{"compound": "defect chalcopyrite Al2CdS4", "space_group": "I-4, tetragonal", "method": "WC", "remark": "doubtful", "hole mass (harmonic mean over directions) [m_e]": 2.086}
{"compound": "Na3As", "space_group": "P6_3/mmc, hexagonal", "method": "GGA-PBEsol", "shear modulus (Hill average) [GPa]": 13.89, "Young's modulus (Hill average) [GPa]": 34.79, "elastic constant C11 [GPa]": 46.33, "elastic constant C12 [GPa]": 19.39, "elastic constant C13 [GPa]": 5.88, "elastic constant C33 [GPa]": 56.19}
{"compound": "ordered Ge0.5Si0.5O2", "space_group": "C222_1, orthorhombic", "method": "HSE06+D3(BJ)", "calculated band gap [eV]": 6.31}
{"compound": "Sb3GaPAs3", "space_group": "Pmm2, orthorhombic", "method": "r²SCAN", "remark": "doubtful: it includes the strain energy of another functional's geometry", "formation energy [eV/atom]": 0.02}
{"compound": "GaSb", "space_group": "P4/mmm", "method": "GGA-PBEsol", "lowest optical phonon at the zone centre (negative if imaginary) [cm⁻¹]": 31.73}
{"compound": "CaSrSTe", "space_group": "R3m, rhombohedral", "method": "GGA-PBE", "hole mass (harmonic mean over directions) [m_e]": 0.422}
{"compound": "InPS4", "space_group": "I-4, tetragonal", "system": "+2% biaxial strain in the (001) plane", "method": "PBE0@PBE", "calculated band gap [eV]": 4.12, "measured": "unstrained InPS4 (I-4): band gap 3.44 eV"}
{"compound": "Ni2AgSn", "space_group": "Fm-3m", "system": "on the lattice of Ni2PdSn", "method": "r²SCAN", "density of states at the Fermi level [states/eV per atom]": 0.497, "mean Fermi velocity [10⁵ m/s]": 6.979}